[PET-OMat-S (machine-learned potential)] Ba2TiSnO6 (Fm-3m), -1.2% biaxial strain in the (001) plane: volume = 13.7 Å³/atom
[DFT-PBEsol] In3P2As (Imm2): volume = 26.3 Å³/atom
[DFT (r2SCAN)] W₆PtAl (Pm3̄): volume = 15.3 Å³/atom
[DFT-PBE] Er₃Fe₂Ge₃ (Cmcm): volume = 18.9 Å³/atom
[PET-OMat-S (machine-learned potential)] Ti6Ni7Ga16 (Fm-3m), at 1.5 GPa: volume = 14.2 Å³/atom
[PET-OMAD-S (machine-learned potential)] Hg₂MgS₂Se (I4̄m2): volume = 25.4 Å³/atom
[MACE-MPA-0 (machine-learned potential)] β-gallium sesquioxide, +1.5% biaxial strain in the (010) plane: volume = 11.2 Å³/atom; vs measured: unstrained Ga2O3 (C2/m): volume 10.44 Å³/atom (273 K, diffraction)
[rigid-ion Morse (force field)] zinc tin trioxide (R3c): volume = 11.0 Å³/atom
[EAM (force field)] Fe₃Ni₂ (P4/mmm): volume = 11.4 Å³/atom
[r2SCAN+D3(BJ)] WReTe₄ (Cm), at 3 GPa: volume = 24.2 Å³/atom
[DFT-PBEsol] ordered Sn₀.₅Ge₀.₂₅Si₀.₂₅ (P4̄m2): volume = 27.7 Å³/atom
[DFT (r2SCAN)] Ga₇BAs₈ (Pm): volume = 21.4 Å³/atom
[PET-OMAD-S (machine-learned potential)] HfTa₂Nb₂C₅ (P1̄), C2/m order: volume = 11.2 Å³/atom
[CHGNet 0.3.0 (machine-learned potential)] AgBiSeTe (R3m), +2.4% biaxial strain in the (11-20) plane: volume = 32.8 Å³/atom
[DFT-PBE] hcp V (P63/mmc): volume = 13.9 Å³/atom; vs measured: V (Im-3m): volume 13.73 Å³/atom (diffraction)
[PBE+D3(BJ)] YSbTe₄ (P6̄m2): volume = 31.7 Å³/atom